Calculated properties

DFT (r2SCAN) gives Pd7InGe2(101) surface (I4/mmm, #139) a γ_surf of 1.33 J m⁻². DFT (r2SCAN) gives K2MgO2 (Ibam, #72) a cell volume per atom of 16.8 A^3/atom. r2SCAN+rVV10 gives the (110) surface of Li2SnTeO6 (Pnn2) (remark: from the mean of two faces 0.4 eV apart) a semilocal ionisation potential IP = E_vac − E_V of 7.13 eV and an E_vac − E_CBM (semilocal DFT) of 3.75 eV. DFT (r2SCAN) gives a neutral Ir vacancy in IrPt2 (P-3m1) a net magnetic moment of the vacancy supercell relative to the pristine supercell of 0.00 μ_B. an estimate of Ce³⁺'s light (r2SCAN+U ΔSCF and a learned potential's force constants, scaled to measurement) gives CaAl2Se4 (Cccm, #66) an estimated photon energy of 5d → 4f emission from trivalent cerium of 2.95 eV. DFT (r2SCAN) gives ErPd2Si2 (I4/mmm, #139) a B_0 of 146 GPa. DFT (r2SCAN) gives YSbO4 (P2_1/c, #14) (nonmagnetic calculation) an E_f of -2.63 eV/atom. DFT (r2SCAN) gives β-magnesium molybdate a Wulff shape elongation of 1.66, a flatness of the equilibrium crystal habit of 1.029, a Wulff area fraction of the main facet family of 74 %, an area-weighted mean surface energy from the Wulff construction of 0.37 J m⁻², a formation energy of a 5-nanometer particle of -2.445 eV/atom and a degree of sphericity of the equilibrium crystal habit of 0.79. DFT-PBEsol predicts that a neutral vacancy on the platinum sublattice (V_Pt) in ScPtSi (Pnma, #62) has a net magnetic moment of the vacancy supercell relative to the pristine supercell of 0.00 μ_B. DFT (r2SCAN) predicts that TbCoSi (P4/nmm, #129) has a Wulff shape elongation of 1, a flatness of the equilibrium crystal habit of 2.107, a Wulff area fraction of the main facet family of 49 %, an area-weighted mean surface energy from the Wulff construction of 1.19 J m⁻², a formation energy of a 5-nanometer particle of -0.535 eV/atom and a degree of sphericity of the equilibrium crystal habit of 0.83. hybrid DFT (HSE06) predicts that molybdenite (molybdenum disulfide) (P6_3/mmc, #194) has a calculated minimum direct band gap of 2.08 eV. r2SCAN+rVV10 gives CsSnTeSe2(100) surface (P-1, #2) a γ_surf of 0.25 J m⁻². DFT (r2SCAN) predicts that Ca2In2O5 (Pnma) has a magnetization M of 0.00 μB/atom. DFT (r2SCAN) predicts that Na4IrO4 (I4/m) has a Wulff shape elongation of 1, a flatness of the equilibrium crystal habit of 1.4, a Wulff area fraction of the main facet family of 46 %, an area-weighted mean surface energy from the Wulff construction of 0.61 J m⁻², a formation energy of a 5-nanometer particle of -1.371 eV/atom and a degree of sphericity of the equilibrium crystal habit of 0.892. r2SCAN+rVV10 gives Bi7AuGe8Te20 (Cm, #8) a B_0 of 27 GPa. DFT (r2SCAN) gives Heusler Co2TiAl (Fm-3m) a shear modulus G of 122 GPa and a Young's modulus of elasticity of 297 GPa. r2SCAN+rVV10 gives CaIn3(211) surface (Pm-3m, #221) a γ_surf of 0.81 J m⁻². r2SCAN+rVV10 predicts that CoIn3 (P42/mnm) has a cell volume per atom of 20.2 A^3/atom. In experiments on CoIn3 (P42/mnm), the volume is 20.70 Å³/atom (diffraction). DFT (r2SCAN) predicts that ThZr2Fe9(01-12) surface (R-3m, #166) has a γ_surf of 2.24 J m⁻². DFT (r2SCAN) predicts that TiVTc2 (Fm-3m) has a crystallographic density D_x of 8.66 g/cm³, an energy relative to competing phases of 6 meV atom⁻¹, an E_coh of 5.97 eV/atom and a Fermi-level density of states of 0.71 per eV per atom. DFT (r2SCAN) gives TiMo7 (P4/mmm, #123) a calculated energy band gap of 0.00 eV. DFT (r2SCAN) gives magnesium chromate(011) surface (Cmcm, #63) (nonmagnetic calculation) an E_vac − E_VBM of 7.84 eV. DFT (r2SCAN) gives TmYPd(112) surface (Pnma, #62) a vacuum work function of 3.37 eV. hybrid DFT (HSE06) predicts that Ag2ZnSiO4 (I-4, #82) has a magnetization M of 0.00 μB/atom.